Formula  Space group  System  experiment  Theory  Remark  Result
Mg2Zn5O7  Imm2  neutral Zn vacancy (site 1 of 3), 28-atom cell  -  DFT-HSE06  -  computed width of the largest electronic gap close to EF 1.716 eV; computed HOMO-LUMO gap 0.307 eV; cell spin magnetic moment 2 μ_B; maximum spin magnetic moment on a single atom 0.430 μ_B
CdTe  P4_2/mnm  As_Te defect, substitution level 1/16  undoped CdTe (F-43m): band gap = 1.45 eV (bulk)  MVS  -  computed width of the largest electronic gap close to EF 2.328 eV; computed HOMO-LUMO gap 0.000 eV
Mo2ZrO8  P-3m1  As_Mo defect, doped with 16.7% arsenic  -  HSE12s  doubtful: the run may have ended in a false, metastable or unconverged electronic or spin state  computed width of the largest electronic gap close to EF 4.290 eV; computed HOMO-LUMO gap 0.000 eV
chalcopyrite CuAlSe2  I-42d  -  band gap = 2.67 eV (295 K)  GW (G0W0@r2SCAN)  -  computed width of the largest electronic gap close to EF 1.856 eV; computed HOMO-LUMO gap 1.856 eV